Simulation summary

DFT (PBEsol) gives CuPt-ordered GaP0.5As0.5 in #160 a volume of 21.3 Å3/atom.
rigid-ion Morse (force field) predicts that orthorhombic GeSi2O6 in #21 has a volume of 14.9 Å3/atom.
r2SCAN+rVV10 gives rhombohedral ErTlTe2 in #166 a calculated VBM–CBM gap of 0.00 eV.
DFT (PBEsol) predicts that trigonal SnCSi2O8 in #156 (at 4.5 GPa) has a unit cell dimension a of 5.221 Å, a c lattice constant of 8.618 Å, a crystallographic density D_x of 2.571 g cm⁻³, an average nearest-neighbor distance of 1.518 Å, a smallest first-neighbour distance of oxygen of 1.356 Å and a largest O–ligand distance in the first coordination shell of 1.599 Å.
PET-OMAD-S (machine-learned potential) gives rhombohedral Y2Sc2AlN5 in #160 a bulk modulus K of 188 GPa.
DFT (PBEsol) gives 3C-SiC in F-43m (+3.6% uniaxial strain along [110]) a calculated lowest direct bandgap of 4.118 eV. Experiment gives unstrained SiC (3C, F-43m) a smallest direct gap of 6.0 eV (298 K).
DFT (PBEsol) predicts that orthorhombic ordered Sc0.4In0.2Al0.4N in #44 (Imm2 order with 37% unlike pairs) has a calculated VBM–CBM gap of 1.34 eV.
DFT-LDA predicts that tetragonal CaHfO2S in #123 (at 3 GPa) has a bulk modulus K of 156 GPa.
LDA (VWN) gives rhombohedral PdBr2 in #166 (on the lattice of NiBr2) a calculated VBM–CBM gap of 0.00 eV.
DFT (PBE) predicts that CrAs in P63/mmc has a unit cell dimension a of 3.649 Å, a c lattice constant of 5.629 Å, a crystallographic density D_x of 6.495 g cm⁻³ and an average nearest-neighbor distance of 2.533 Å. When CrAs (B31 (MnP type), Pnma) is measured, the density is 6.81 g/cm³.
SevenNet-0 (machine-learned potential) gives Pt2Pd3Ge2Si3 in P3m1 (remark: doubtful: it relaxed to a cell whose proportions differ from the given one's by over 8%) a G_H of 14.02 GPa, a Hill-averaged Young's modulus of 40.44 GPa, an elastic constant C11 of 115.0 GPa, an elastic constant C12 of 109.2 GPa, an elastic constant C13 of 117.9 GPa and an elastic constant C33 of 173.2 GPa.
PET-OMat-S (machine-learned potential) gives hexagonal Hf7V in #187 a volume of 21.5 Å3/atom.
PET-OMAD-S (machine-learned potential) gives rhombohedral ordered Hf0.75Zr0.25Mo2 in #160 (-1.6% biaxial strain in the (0001) plane) a volume of 17.4 Å3/atom.
DFT (PBEsol) gives trigonal W3VS5Se3 in #156 (+3% biaxial strain in the (0001) plane) a magnetic moment of 0.06 μB/atom.
DFT (PBEsol) predicts that an atomically thin sheet of TaNb2Se6 has an average DOS within approximately ±0.2 eV of the Fermi level of 0.643 states/eV per atom.
r2SCAN+D3(BJ) gives ZrNCl in R-3m (-4.5% biaxial strain in the (0001) plane) a unit cell dimension a of 3.442 Å, a c lattice constant of 28.50 Å, a crystallographic density D_x of 4.792 g cm⁻³, an average nearest-neighbor distance of 2.275 Å, a smallest first-neighbour distance of nitrogen of 2.054 Å and a largest N–ligand distance in the first coordination shell of 2.263 Å. Experimentally, unstrained ZrNCl (R-3m) has a = 3.604, c = 27.672 Å (diffraction).
vdW-DF-cx gives monoclinic Hf5TaN6 in #10 an average DOS within approximately ±0.4 eV of the Fermi level of 0.303 states/eV per atom.
PET-MAD-S 1.6 (machine-learned potential) gives orthorhombic ordered In0.5Ga0.5Te in #23 a lowest optical phonon frequency at Γ (imaginary shown as negative) of -47.67 cm-1.
DFT-LDA predicts that monoclinic RuFeS4 in #10 (+1.5% biaxial strain in the (010) plane) has a calculated lowest direct bandgap of 0.867 eV.
DFT (PBEsol) gives PbMnTi2O6 in P4/mmm a lowest optical phonon frequency at Γ (imaginary shown as negative) of -195.0 cm-1.
PBE+D3(BJ) predicts that orthorhombic ordered WS1.5Te0.5 in #44 has a ΔH_f of -0.70 eV per atom.
r2SCAN meta-GGA predicts that SiGe in Pmna (-3% biaxial strain in the (001) plane, other dimensions held) has an average nearest-neighbor distance of 2.334 Å, a smallest first-neighbour distance of silicon of 2.314 Å and a largest Si–ligand distance in the first coordination shell of 2.354 Å.
MACE-MPA-0 (machine-learned potential) predicts that Ti4CN3 in Pmmm (+1.5% biaxial strain in the (001) plane) has a volume of 9.9 Å3/atom.
GW (G0W0@LDA) gives WMoS3Se in P3m1 (+6.75% shear strain between [1-100] and [11-20]) (remark: doubtful) a calculated lowest direct bandgap of 2.033 eV.
HSE06 hybrid DFT gives cubic SrRuO3 a maximum site-projected spin moment of 1.131 Bohr magnetons. In the lab, SrRuO3 (perovskite, Pnma) shows an ordered moment of 1.4 μB (for Ru, neutron diffraction).
mBJ gives Al2PAs in R3m an average electron effective mass of 0.37 m_e.
DFT (PBE) gives an atomically thin sheet of Bi2Te2S an average electron effective mass of 0.10 m_e.
MS2 gives orthorhombic GaAl2As3 in #63 (at 6 GPa) a volume of 20.5 Å3/atom.
DFT (PBEsol) gives trigonal Sn2GeSeTe2 in #164 (+1.6% biaxial strain in the (0001) plane) a mean in-plane stress σ_∥ (positive = tensile) of 0.827 GPa.
DFT-LDA gives SnSi7C5Ge3 in Pm (remark: doubtful: it includes the strain energy of another functional's geometry) a ΔH_f of 0.40 eV per atom.
DFT (PBEsol) predicts that ScCu2InS4 in I-4 has a volume of 20.6 Å3/atom.
CHGNet 0.3.0 (machine-learned potential) predicts that MoNbAl4 in P2 (at 10 GPa) has a volume of 14.8 Å3/atom.